compound  space group  method  theoretical band-gap energy [eV]  experiment
clinopyroxene MgGeO$_3$  C2/c  r²SCAN+rVV10  3.4  MgGeO3 (Pbca): optical gap 5.68 eV (polycrystal, 295 K, diffuse reflectance)
SrGaGeH  P3m1  r²SCAN+rVV10  0.8  -
CON2S2  P212121  HSE  3.2  -
Sr6Ca2Co5Fe3O24  P2  r²SCAN  0.0  -